Simulation summary

## WPtAg in P4/nmm
DFT (PBEsol) results
calculated band gap: 0.00 eV

## ordered CdSe0.2Te0.8 in Imm2, (010) surface, 11.3 Å thick film
HISS results
calculated band gap: 2.21 eV
experiment: bulk CdSe0.2Te0.8 (alloy, F-43m): band gap 1.43 eV (photoluminescence)